Calculated properties

InAgGeO4 (space group #82) by PBEsol → ΔHf -1.22 eV atom⁻¹
As4Se3SCl4 (space group #8) by SevenNet-0+D3(BJ) (machine-learned potential) → highest Gamma-point phonon wavenumber of the calculated cell 289.0 cm⁻¹, ΔH_mix relative to AsSCl (P21/m) and AsSeCl (P21/m) 1.683 meV atom⁻¹
NbRu2Al (space group Fm-3m), -1.6% uniaxial strain along [001] by r2SCAN → cell volume per atom 14.5 A^3/atom; vs measured: unstrained NbRu2Al (Fm-3m): volume = 14.43 Å³/atom (diffraction)
Zr2TiAu (space group P4/mmm) by LDA → cell volume per atom 18.8 A^3/atom